First-principles data

1. GeC in R-3m, biaxially strained by -1.5% in the (0001) plane: HSE06 calculated direct band gap 3.058 eV
2. TlNaCdO2 in C2/m: HSE06 calculated direct band gap 2.153 eV
3. HfTeH2 in R3m: HSE06 calculated direct band gap 1.332 eV
4. scheelite-type CaMoO4, uniaxial strain ε = +1% along [001]: LDA calculated direct band gap 3.236 eV [measured: unstrained CaMoO4 (tetragonal scheelite, I41/a): band gap 4.5 eV (single crystal, optical absorption)]
5. PbZn4Se3Te2 in R3m, constrained to the CdZn4Se3Te2 lattice: GGA-PBEsol calculated direct band gap 0.636 eV
6. MgAl2GeN4 in I-42m, +3% biaxial strain in the (100) plane: MN15 calculated direct band gap 6.050 eV
7. La5YO9 in P3m1: GW (G₀W₀@PBEsol) calculated direct band gap 5.661 eV
8. HgCN2 in P21/c, +1.2% uniaxial strain along [001]: HSE06 calculated direct band gap 3.448 eV